1. zinc-blende BP, -0.75% uniaxial strain along [111]: DFT-PBEsol bulk modulus 173 GPa; vs measured: unstrained BP (F-43m): bulk modulus 175 GPa (polycrystal, 298 K)
2. NaAg2 in Fd-3m: PET-OMAD-S (machine-learned potential) bulk modulus 55 GPa
3. RuNiSi4 in P4/mmm: MACE-MPA-0 (machine-learned potential) (remark: doubtful: it relaxed to a cell whose proportions differ from the given one's by over 8%) bulk modulus 168 GPa
4. InGaAsP3 in P3m1: PET-OMAD-S (machine-learned potential) bulk modulus 62 GPa
5. La2O2Se in P-3m1: DFT-PBEsol bulk modulus 101 GPa
6. antifluorite Ca2Ge: DFT-PBEsol bulk modulus 37 GPa
7. C40 NbSi2 in P6422: PET-OMAD-S (machine-learned potential) bulk modulus 161 GPa; vs measured: bulk modulus 191.5 GPa (single crystal, resonant ultrasound spectroscopy)
8. ordered Ta0.75Nb0.25 in Fm-3m: PET-OMAD-S (machine-learned potential) bulk modulus 169 GPa
9. BGaP2 in P-4m2: PET-OMAD-S (machine-learned potential) bulk modulus 115 GPa
10. TiNb2CN2 in P-6m2: DFT-PBEsol bulk modulus 298 GPa
11. Zr2TaHfN4 in P-6m2: DFT-r2SCAN bulk modulus 285 GPa
12. Mo2Al3 in I4/mmm: DFT-PBEsol bulk modulus 151 GPa
13. TiRu2Cu in P4/mmm: DFT-PBEsol bulk modulus 239 GPa
14. H2CdO2 in P-3m1, -1% biaxial strain in the (0001) plane: PBE+D3(BJ) bulk modulus 52 GPa; vs measured: unstrained H2CdO2 (P-3m1): bulk modulus 37.6 GPa (powder, 300 K, X-ray diffraction in a diamond anvil cell)
15. AlBN2 in Cm, -0.5% biaxial strain in the (001) plane: rev-vdW-DF2 bulk modulus 222 GPa
16. Cd3SnTe4 in P4/mmm: PET-OMAD-S (machine-learned potential) bulk modulus 49 GPa
17. face-centered cubic Li: DFT-PBEsol bulk modulus 14 GPa; vs measured: Li (phase not stated): bulk modulus 11.6 GPa (measurement temperature between 1 and 300 K)
18. Cs2AgSbCl6 double perovskite in Fm-3m: PET-OMAD-S (machine-learned potential) bulk modulus 30 GPa
19. B2NP in Cm, +0.75% uniaxial strain along [010]: PBE+D3(BJ) bulk modulus 188 GPa
20. cubic perovskite CsHgF3 in Pm-3m: DFT-PBEsol bulk modulus 59 GPa
21. GaAlP2 in P3m1, -1% uniaxial strain along [0001]: DFT-PBEsol bulk modulus 88 GPa
22. Mo2SiP in P-6m2: PET-MAD-S 1.6 (machine-learned potential) bulk modulus 197 GPa
23. antiperovskite Sr3SnO: DFT-PBEsol bulk modulus 49 GPa
24. FeSi-type RuSi: PET-OMAD-S (machine-learned potential) bulk modulus 203 GPa